Simulation summary

a learned potential, on a structure that the potential relaxed and DFT didn't predicts that the lead manganese oxide PbMn6O12 (space group I4/m, No. 87) has a volume by a learned potential, on a structure that it relaxed and DFT didn't of 10.64 Å³ per atom, a formation energy by a learned potential, on a structure that it relaxed and DFT didn't of -1.855 eV per atom and an energy above rivals by a learned potential, on a structure that it relaxed and DFT didn't of -7 meV per atom.
a learned potential, on a structure that the potential relaxed and DFT didn't gives BaCu2MnO6 (space group R-3) a volume by a learned potential, on a structure that it relaxed and DFT didn't of 13.40 Å³ per atom, a formation energy by a learned potential, on a structure that it relaxed and DFT didn't of -1.459 eV per atom and an energy above rivals by a learned potential, on a structure that it relaxed and DFT didn't of 111 meV per atom.
a learned potential, on a structure that the potential relaxed and DFT didn't gives OsBe2Si (space group Fm-3m) a volume by a learned potential, on a structure that it relaxed and DFT didn't of 10.40 Å³ per atom, a formation energy by a learned potential, on a structure that it relaxed and DFT didn't of 0.178 eV per atom and an energy above rivals by a learned potential, on a structure that it relaxed and DFT didn't of 578 meV per atom.
a learned potential, on a structure that the potential relaxed and DFT didn't predicts that NiRhGaGe (space group R3) has a volume by a learned potential, on a structure that it relaxed and DFT didn't of 13.26 Å³ per atom, a formation energy by a learned potential, on a structure that it relaxed and DFT didn't of -0.532 eV per atom and an energy above rivals by a learned potential, on a structure that it relaxed and DFT didn't of 23 meV per atom.
a learned potential, on a structure that the potential relaxed and DFT didn't predicts that Ni2GeTe2 (space group P63mc, No. 186) has a volume by a learned potential, on a structure that it relaxed and DFT didn't of 18.96 Å³ per atom, a formation energy by a learned potential, on a structure that it relaxed and DFT didn't of -0.244 eV per atom and an energy above rivals by a learned potential, on a structure that it relaxed and DFT didn't of 60 meV per atom.
a learned potential, on a structure that the potential relaxed and DFT didn't gives the zinc molybdenum sulfide ZnMo6S8 (space group P1, No. 1) a volume by a learned potential, on a structure that it relaxed and DFT didn't of 17.76 Å³ per atom, a formation energy by a learned potential, on a structure that it relaxed and DFT didn't of -0.753 eV per atom and an energy above rivals by a learned potential, on a structure that it relaxed and DFT didn't of 45 meV per atom.
a learned potential, on a structure that the potential relaxed and DFT didn't gives LiSrPd intermetallic (space group P63/mmc, No. 194) a volume by a learned potential, on a structure that it relaxed and DFT didn't of 23.56 Å³ per atom, a formation energy by a learned potential, on a structure that it relaxed and DFT didn't of -0.391 eV per atom and an energy above rivals by a learned potential, on a structure that it relaxed and DFT didn't of 37 meV per atom.
a learned potential, on a structure that the potential relaxed and DFT didn't gives TlCuSiTe4 (space group I-4) a volume by a learned potential, on a structure that it relaxed and DFT didn't of 29.65 Å³ per atom, a formation energy by a learned potential, on a structure that it relaxed and DFT didn't of -0.135 eV per atom and an energy above rivals by a learned potential, on a structure that it relaxed and DFT didn't of 22 meV per atom.
a learned potential, on a structure that the potential relaxed and DFT didn't predicts that ScTiCu4 intermetallic (space group P4/nmm, No. 129) has a volume by a learned potential, on a structure that it relaxed and DFT didn't of 14.24 Å³ per atom, a formation energy by a learned potential, on a structure that it relaxed and DFT didn't of -0.106 eV per atom and an energy above rivals by a learned potential, on a structure that it relaxed and DFT didn't of 70 meV per atom.
a learned potential, on a structure that the potential relaxed and DFT didn't predicts that the praseodymium iron silicide PrFeSi2 (space group R-3m, No. 166) has a volume by a learned potential, on a structure that it relaxed and DFT didn't of 17.29 Å³ per atom, a formation energy by a learned potential, on a structure that it relaxed and DFT didn't of -0.564 eV per atom and an energy above rivals by a learned potential, on a structure that it relaxed and DFT didn't of 69 meV per atom. In the lab, PrFeSi2 (Cmcm) shows a volume of 17.55 Å³/atom (diffraction).